DFT results

According to GLLB-SC, zinc-blende CdS (F-43m) (-0.5% biaxial strain in the (110) plane) has a theoretical band gap of 2.4 eV. In the lab, unstrained CdS (cubic, F-43m) shows a band gap of 2.41 eV. At the r²SCAN level, NbNi9Al2 (P4/mmm) (+1.5% uniaxial strain along [100]) shows a volume of 11 Å³ per atom. According to PBE, LiCuF2 (P4/mmm) has a formation energy of -1.8 eV per atom. According to PBE+D3, rhombohedral AlLaO₃ (+3% biaxial strain in the (0001) plane, other dimensions held) has a theoretical smallest direct gap of 4.074 eV. Measurements on unstrained AlLaO3 (perovskite, R-3c) find a band gap of 5.6 eV. According to LAK, a two-dimensional crystal of GeSe (+1.6% uniaxial strain in its plane, at right angles to a shortest lattice vector, other dimensions held) (remark: doubtful) has an electron affinity of 3.7 eV. At the PET-OMat-S (machine-learned potential) level, Pb₃S₂Se (C2/m) (+1.5% shear strain between [001] and [010]) shows an energy relative to the unstrained cell of 0.280 meV/atom and a shear stress of 0.217 GPa. At the PBEsol level, TiSiC2 (P3m1) (-2.4% uniaxial strain along [11-20], other dimensions held) shows a theoretical smallest direct gap of 0.725 eV. At the PBEsol level, Ta₂MgO₆ (P4₂/mnm) (at 4 GPa) shows a hole mass (harmonic mean over directions) of 1.910 m_e. At the SevenNet-0 (machine-learned potential) level, ordered Sc₀.₅In₀.₅N (P3m1) shows a bulk modulus of 135 GPa. At the MACE-MPA-0 (machine-learned potential) level, Nd2CuO4 (I4/mmm) shows a volume of 14 Å³ per atom. Experimentally, it has a volume of 13.57 Å³/atom (293 K, diffraction). At the PBEsol level, CaF2-type CoSi₂ shows a density of states within about 0.2 eV of the Fermi level of 0.337 states/eV per atom, a mean Fermi velocity of 7.629 10⁵ m/s, a shear modulus (Hill average) of 73.33 GPa, a Young's modulus (Hill average) of 195.5 GPa, an elastic constant C11 of 262.8 GPa and an elastic constant C12 of 160.9 GPa. In the lab, it shows a Young's modulus of 160 GPa, a C11 of 225 GPa (single crystal, 298 K, ultrasonic) and a C12 of 138 GPa (single crystal, 298 K, ultrasonic). At the PBEsol level, Mg₂BaP₂ (P-3m1) (+1.5% biaxial strain in the (0001) plane) shows a static dielectric constant of 16. According to MS2, fcc Pt has a volume of 15 Å³ per atom. Measurements on it find a volume of 15.09 Å³/atom (diffraction). According to PBE, a two-dimensional crystal of TaWS₃Se (remark: doubtful) has a work function of 5.8 eV. According to PBE, ordered Ga₀.₇₅Al₀.₂₅N (P3m1) has a density of 5.282 g/cm³, a mean distance to the nearest neighbour of 1.942 Å, a lattice constant a of 3.195 Å, a lattice constant c of 10.39 Å and a mean distance from the Ga site to its 4 nearest neighbours of 1.964 Å. According to PBEsol, ZrAl₂BaO₆ (P4/mmm) has a shear modulus (Hill average) of 132.0 GPa, a Young's modulus (Hill average) of 324.8 GPa, an elastic constant C11 of 342.4 GPa, an elastic constant C12 of 164.3 GPa and an elastic constant C13 of 110.9 GPa.